Calculated properties

crystal; space group; case; experimental value; theory; result
manganese metasilicate (MnSiO3); C2/c, no. 15; -; -; HSE06; calculated smallest valence-to-conduction band separation at the same k-point 4.19 eV
Ba4LaO5; R-3m; -; -; r²SCAN; magnetic moment per atom 0.0 μB per atom
PbC2O4; C2/c; -; PbC2O4 (P-1): formation enthalpy = -851.4 kJ/mol (298 K); r2SCAN+rVV10; E_f -1.3 eV per atom
TiNiIr; P6_3/mmc, no. 194; -; -; r²SCAN; minimum site-exchange energy of two unlike atoms 1.03 eV
MoO(PO4); P4/n; -; MoO(PO4) (Cc): volume = 12.23 Å³/atom (300 K, diffraction); r2SCAN+U+rVV10; cell volume per atom 11 Å³/atom
TlAsO2; Cc, no. 9; -; -; DD-r2SCANH with spin-orbit coupling; minimum direct energy gap less the fundamental gap with the dielectric-dependent hybrid DD-r²SCANH 0.26 eV
Bi2Sn3Te6; R-3m, no. 166; (0001) facet; -; r2SCAN+rVV10; surface energy per unit area 0.1 J/m2
La18Mn8GeSb36; C2, no. 5; -; -; r²SCAN; "maximum local magnetic moment 4.11 Bohr magnetons; μ0M 0.00 T; modulus of the electron spin polarization P(EF) 0.00 %; lowest energy among non-FM spin configurations, referenced to FM -27 meV per magnetic atom"